Calculated properties

| Compound | Space group | Case | Method | Remark | Result | lab value |
|---|---|---|---|---|---|---|
| Cd2LaS3 | P-3m1 | - | r²SCAN | without LO-TO splitting | highest zone-center phonon 261 cm⁻¹ | - |
| Ti2HfVGe2 | P-4m2 | - | PBEsol | - | formation energy -0.53 eV per atom | - |
| CsPbTlCl6 | P312, No. 149 | - | HISS | - | calculated smallest direct gap 3.655 eV | - |
| TiClBr3 | Cc, No. 9 | - | PBEsol | - | calculated smallest direct gap 1.687 eV | - |
| Ti2NbIr | P42/mmc, No. 131 | - | optB88-vdW | - | density of states within about 0.2 eV of the Fermi level 1.121 states/eV per atom | - |
| Hg4CdS3Se2 | I4mm, No. 107 | - | MS0 | - | density of states within about 0.2 eV of the Fermi level 0.382 states/eV per atom | - |
| NbZr2C | Cmcm, No. 63 | biaxially strained by +2% in the (010) plane | PBEsol | without LO-TO splitting | highest zone-center phonon 485 cm⁻¹ | - |
| PtTe2 | P-3m1, No. 164 | - | LDA | - | density of states within about 0.4 eV of the Fermi level 0.410 states/eV per atom | - |
| NaZr2BiTe2 | R-3m, No. 166 | pressure: 3 GPa | r²SCAN | - | density of states within about 0.2 eV of the Fermi level 0.375 states/eV per atom | - |
| LuInW2O8 | P-3m1, No. 164 | - | r²SCAN | - | calculated smallest direct gap 3.959 eV | - |
| zinc blende AlAs | - | biaxially strained by +2% in the (111) plane | PBEsol | - | volume 23.6 Å³ per atom | unstrained AlAs (F-43m): volume = 22.67 Å³/atom (diffraction) |
| Ca2MgN6C6O6 | R-3, No. 148 | - | PBEsol | - | calculated band gap 4.20 eV | - |
| δ-HfN | - | +3.6% shear deformation between [110] and [001] | PET-OMAD-S (machine-learned potential) | - | lowest optical phonon at the zone centre (negative if imaginary) 504.9 cm⁻¹ | - |
| Cs2TlInO4 | P2/m, No. 10 | - | r²SCAN | - | electron effective mass 0.32 electron masses | - |
| LiSrP | P-6m2, No. 187 | biaxially strained by +1.2% in the (11-20) plane | mBJ | - | calculated band gap 1.77 eV | - |
| Sc2N | R-3m, No. 166 | - | r²SCAN | - | density of states within about 0.2 eV of the Fermi level 0.668 states/eV per atom; mean Fermi velocity 2.992 10⁵ m/s; Drude plasma energy (mean over directions) 3.545 eV; Drude plasma energy (in the basal plane) 4.098 eV; Drude plasma energy (along c) 2.029 eV; resistivity times mean free path, ρλ (mean over directions) 12.93 10⁻¹⁶ Ω m² | - |
| AgHgAsO4 | I-4, No. 82 | - | MGGAC | - | calculated band gap 0.62 eV | - |
| InCu | P63/mmc, No. 194 | - | SCAN | - | density of states within about 0.2 eV of the Fermi level 0.420 states/eV per atom; mean Fermi velocity 10.60 10⁵ m/s | - |
| LiIrSe2 | R-3m | -3% biaxial strain in the (11-20) plane | WC | - | calculated band gap 0.52 eV | - |
| tetragonal Rh2CoSb | - | - | r²SCAN | - | lowest optical phonon at the zone centre (negative if imaginary) 98.82 cm⁻¹ | - |
| CsAgH3 | I4/mmm, No. 139 | - | PBEsol | - | formation energy -0.03 eV per atom | - |
| BaSr3Bi2In2S10 | Cm, No. 8 | - | PET-OMat-S+D3(BJ) (machine-learned potential) | - | shear modulus (Hill average) 24.08 GPa; Young's modulus (Hill average) 61.50 GPa; highest zone-centre vibration of the computed cell 348.1 cm⁻¹; energy of mixing from Ba2BiInS5 and Sr2BiInS5 in the Cmc21 structure 1.262 meV/atom; Poisson's ratio (Hill average) 0.277; longitudinal speed of sound in a polycrystal 3.947 km/s | - |
| Ga2AlAs3 | I-4m2, No. 119 | +2% (001) biaxial strain, out-of-plane dimension fixed | N12 | - | calculated smallest direct gap 0.595 eV | - |
| YSi2 | P6/mmm | +1.2% uniaxial strain along [1-100] | PBEsol | - | volume 18.5 Å³ per atom | unstrained YSi2 (P6/mmm): volume = 17.53 Å³/atom (diffraction) |
| HgCaC4N4S4 | I-4 | - | r²SCAN | without LO-TO splitting | highest zone-center phonon 2167 cm⁻¹ | - |
| Cs2KRbS2 | P-4m2, No. 115 | - | PBEsol | - | formation energy -1.05 eV per atom | - |
| TaZnGaMg | I-4m2, No. 119 | - | HSE06 | - | lowest optical phonon at the zone centre (negative if imaginary) 114.6 cm⁻¹ | - |
| Li3PSe4 | Pmn21, No. 31 | - | r²SCAN | - | calculated band gap 2.26 eV | - |
| TiTa2Ru | Immm, No. 71 | - | optB88-vdW | - | volume 16.5 Å³ per atom | - |
| CdY2Ag | P4/mmm, No. 123 | - | PET-OMat-S (machine-learned potential) | - | lowest optical phonon at the zone centre (negative if imaginary) 79.41 cm⁻¹ | - |
| Ga4AlN2As3 | R3m, No. 160 | lattice fixed to that of Ga4AlN2P3 | HISS | - | density of states within about 0.2 eV of the Fermi level 0.038 states/eV per atom | - |
| Ti2Se3 | R-3c | +1% biaxial strain in the (0001) plane, other dimensions held | GFN1-xTB (tight binding) | without LO-TO splitting | highest zone-center phonon 255 cm⁻¹ | - |